Calculated properties

| Compound | Space group | Theory | Remark | Enthalpy of formation [eV per atom] | experiment |
|---|---|---|---|---|---|
| D024 ZrPd3 | P63/mmc | rVV10 | - | -0.81 | formation enthalpy = -337.6 kJ/mol (powder, direct synthesis calorimetry) |
| RbClO3 | R3m | revPBE | it relaxed far from the starting structure | -0.60 | formation enthalpy = -392.4 kJ/mol (298 K) |
| cubic scandium sesquioxide | Ia-3, cubic | vdW-DF-cx | - | -3.71 | formation enthalpy = -3.957 eV/atom (C-type (bcc), 298.15 K) |
| C40 chromium disilicide | - | PBE+D3 | - | -0.50 | formation enthalpy = -77.3 kJ/mol (298 K) |
| orpiment (arsenious sulfide) | P21/c, monoclinic | r2SCAN+D4 | - | -0.17 | formation enthalpy = -85.8 kJ/mol (α, orpiment, 298.15 K) |
| lanthanum tritelluride (LaTe3) | Cmcm, orthorhombic | AM05 | - | -1.08 | - |
| lithium caesium sulphate (CsLiSO4) | Pnma, orthorhombic | vdW-DF2 | - | -1.98 | - |
| calcium ferrite-type strontium indium oxide | - | HSE06+D3 | - | -2.14 | - |
| rock-salt strontium monosulfide | - | HSE06+D3 | - | -2.48 | formation enthalpy = -473 kJ/mol, or -2.45 eV/atom (298 K, thermochemical tables) |
| tetradymite-type Sb2SeTe2 | - | optB86b-vdW | - | -0.18 | - |
| scheelite calcium wolframate | - | SCAN | - | -2.88 | formation enthalpy = -1645.2 kJ/mol (single crystal, 298 K) |
| half-Heusler CoHfSb | F-43m, cubic | optB86b-vdW | - | -0.70 | - |
| Co2VGa | Fm-3m | LAK | - | -0.20 | formation enthalpy = -113.6 kJ/mol, or -0.2943 eV/atom (powder, 298 K, high-temperature direct synthesis calorimetry) |
| hexagonal GaInO3 | - | B3LYP | - | -1.84 | - |
| AlB2-type zirconium boride | P6/mmm, hexagonal | HSE06 hybrid DFT | - | -1.11 | formation enthalpy = -326.8 kJ/mol, or -1.129 eV/atom (298 K, fluorine bomb calorimetry) |
| L21 MnRh2Sn | - | HSE06 hybrid DFT | - | -0.81 | - |
| AuHf2 | I4/mmm, tetragonal | RPBE | - | -0.43 | - |
| chalcopyrite copper aluminum selenide | I-42d, tetragonal | RPBE | - | -0.58 | - |
| Sr5Nb4O15 | P-3c1 | r2SCAN meta-GGA | - | -3.21 | - |
| osmium(IV) oxide (OsO2) | P42/mnm, tetragonal | SCAN | - | -1.01 | formation enthalpy = -294.55 kJ/mol (298 K) |
| parawollastonite-type cadmium metasilicate | - | MACE-MPA-0 (a learned potential that was trained on PBE), at its own relaxed structure and not DFT's | - | -2.07 | formation enthalpy = -1189 kJ/mol (monoclinic, 298 K) |
| erbium(III) phosphate (ErPO4) | I41/amd, tetragonal | DFT-LDA | - | -3.44 | formation enthalpy = -1985 kJ/mol (powder, 298 K, oxide-melt drop solution calorimetry) |
| CuSe2Tl | I-42d, tetragonal | r2SCAN+D3 | - | -0.28 | formation enthalpy = -97.2 kJ/mol (298 K, EMF) |
| stannite-type CZGeSe | - | vdW-DF-cx | - | -0.31 | - |